When AlB3SbAs3 in R3m is calculated with DFT-HSE06 (remark: doubtful: it includes the strain energy of another functional's geometry), the energy of mixing from AlB3Sb4 and AlB3As4 in the P-43m structure is 43.82 meV/atom.

We ran PET-MAD-S 1.6 (machine-learned potential) on a neutral Cu-site vacancy in C15b Laves phase MgCu₄Sn (24-atom cell, from the pure elements) and found that its defect formation energy is 0.9 eV.

When a 2D sheet of FeCl₂ in R3̄m, no. 166 (3 layers) is calculated with DFT-PBE, the net moment is 1.3 μB per atom.

When a B-for-C substitution (site 2 of 2) in Zr₅Al₂C₃ in C2/m, no. 12 (1 in 9) is calculated with DFT-r2SCAN, the density of states within about 0.4 eV of the Fermi level is 0.333 states/eV per atom.

We ran DFT-PBE on SnSb in I4̄m2, no. 119 and found that its volume is 29 Å³ per atom. In experiments on SnSb (Fm-3m), the volume is 28.79 Å³/atom (diffraction).

When Ti₂GaAs₃ in P6̄m2, no. 187 is calculated with DFT-PBEsol, the lattice constant a is 3.566 Å and the lattice constant c is 9.754 Å.

When ordered In₀.₅Al₀.₅GaS₃ in Cm, no. 8 is calculated with PET-OMAD-S (machine-learned potential), the energy of formation is -0.7 eV per atom.

We ran PBE+D3(BJ) on a 2D sheet of InSb₃Te₆ in Pm, no. 6 (2 layers) and found that its cleavage energy is 0.5 J/m².

When Zn₆P₃BrCl₂ in P31m, no. 157 is calculated with PBE+D3(BJ), the volume is 23 Å³ per atom.

We ran DFT-PBE on AlIn₂Ga₃P₆ in Cm, no. 8 (remark: doubtful) and found that its mean electron mass is 0.23 electron masses.

When P substituting for C (next to 3 Si and 1 Ta) in TaSiC2 in P3m1 (25% P) is calculated with RPBE (remark: doubtful: the average over energy may be far from the value at the Fermi level itself, and can even change the other way), the density of states within about 0.4 eV of the Fermi level is 0.299 states/eV per atom.

We ran DFT-r2SCAN on a (100)-oriented ordered Ge₀.₅Si₀.₅O₂ surface in C2/m, no. 12 (4.4 Å film) and found that its electron affinity is 6.2 eV.

When a neutral W vacancy in W2MoSi6 in C222 (36-atom cell, from the pure elements) is calculated with SevenNet-l3i5+D3(BJ) (machine-learned potential), the defect formation energy is 2.7 eV.

When a (111)-oriented L12 Pd₃Fe surface (8.8 Å film) is calculated with DFT-PBE, the net moment is 1.1 μB per atom.

When a (112̄0)-oriented Be₃ZnS₂Se₂ surface in R3m, no. 160 (3.6 Å film) is calculated with DFT-HSE06, the calculated smallest direct gap is 4.881 eV.

We ran DFT-PBE on Mg2Zn2SnGe3O12 in R3 and found that its calculated band gap is 2.4 eV.

When a (100)-oriented TaNiAl₂ surface in I4̄m2, no. 119 (9.4 Å film) is calculated with DFT (LDA), the work function is 4.5 eV.

When a (112̄0)-oriented In₂NP surface in P3m1, no. 156 (7.8 Å film) is calculated with LAK (remark: doubtful: it includes the strain energy of another functional's geometry), the surface energy is 0.5 J/m².

When a neutral Ga-on-As antisite defect in Ga₃AsBi₂ in Cm, no. 8 (30-atom cell, from the pure elements) is calculated with DFT-PBE (remark: doubtful: it includes the strain energy of another functional's geometry), the defect formation energy is 1.1 eV.

We ran rev-vdW-DF2 on a (110)-oriented face-centered cubic Ag surface (8.6 Å film) and found that its density of states at the Fermi level is 0.320 states/eV per atom.

When a (101̄0)-oriented Na₂LiF₃ surface in P3̄m1, no. 164 (11.0 Å film) is calculated with WC, the ionization potential is 6.3 eV.

When a neutral Cu interstitial in Cs2HgGeCl6 in Amm2 (30-atom cell) is calculated with DFT-PBEsol, the largest shift of a host atom is 0.419 Å.

When the (11-20) surface of HfZrCN in R3m (9.7 Å film) is calculated with MACE-MPA-0 (machine-learned potential), the surface energy is 2.8 J/m².

We ran DFT-PBE on a neutral O interstitial in Cr2V2O7 in C2/m (33-atom cell) and found that its net spin moment of the cell is 22 μB and its largest spin moment on one atom is 2.304 μB.